uvarovite (Ca3Cr2Si3O12) was studied in r²SCAN+U, where its V/N equals 10.8 Å³ per atom. In experiments on Ca3Cr2Si3O12 (Ia-3d), the volume is 10.79 Å³/atom (diffraction). TiB [Pnma] was studied in r²SCAN-L, where its V/N equals 10.6 Å³ per atom. In the lab, it shows a volume of 10.67 Å³/atom (diffraction). Within DFT (PBEsol), orthorhombic Cr7C3 is found to have a V/N of 9.1 Å³ per atom. Measurements on it find a volume of 9.63 Å³/atom (diffraction). Within B3LYP, Cr2AlC MAX phase [P6_3/mmc] is found to have a V/N of 11.7 Å³ per atom. chalcopyrite CuInSe2 [I-42d] was studied in PBE+D3, where its V/N equals 24.4 Å³ per atom. Experimentally, it has a volume of 24.24 Å³/atom (diffraction). hexagonal IrSi3 [P6_3mc] was studied in optB86b-vdW, where its V/N equals 15.7 Å³ per atom. As measured, IrSi3 (P63mc) has a volume of 13.57 Å³/atom (diffraction). Within vdW-DF2, trigonal Pt2Al3 [P-3m1] is found to have a V/N of 17.4 Å³ per atom. delafossite CuAlO2 [R-3m] was studied in hybrid DFT (HSE06), where its V/N equals 10.0 Å³ per atom. Experiment gives it a volume of 10.04 Å³/atom (diffraction). Within vdW-DF-cx, sillenite Bi12GeO20 is found to have a V/N of 15.7 Å³ per atom. Measurements on it find a volume of 15.82 Å³/atom (diffraction). monoclinic BaAl4Se7 [Pc] was studied in hybrid DFT (HSE06), where its V/N equals 27.0 Å³ per atom. Experimentally, BaAl4Se7 (Pc) has a volume of 25.32 Å³/atom (93 K, diffraction). Within SCAN, Cu2ZnSnS4 [I-4] is found to have a V/N of 19.7 Å³ per atom. As measured, it has a volume of 20.02 Å³/atom (293 K, diffraction). monoclinic In4(P2S6)3 [P2_1/c] was studied in rev-vdW-DF2, where its V/N equals 22.5 Å³ per atom. When it is measured, the volume is 22.39 Å³/atom (diffraction). Ce2O3 [P-3m1] was studied in optB88-vdW, where its V/N equals 15.4 Å³ per atom. Measurements on Ce2O3 (P321) find a volume of 15.80 Å³/atom (diffraction). Within HSE06+D3, hexagonal Sc5Si3 [P6_3/mcm] is found to have a V/N of 18.6 Å³ per atom. Within hybrid DFT (HSE06), iseite (Mn2Mo3O8) is found to have a V/N of 11.4 Å³ per atom. Measurements on Mn2Mo3O8 (P63mc) find a volume of 11.50 Å³/atom (diffraction). Within DFT (LDA), tetragonal UAs2 [P4/nmm] is found to have a V/N of 19.8 Å³ per atom. Measurements on UAs2 (P4/nmm) find a volume of 21.15 Å³/atom (diffraction).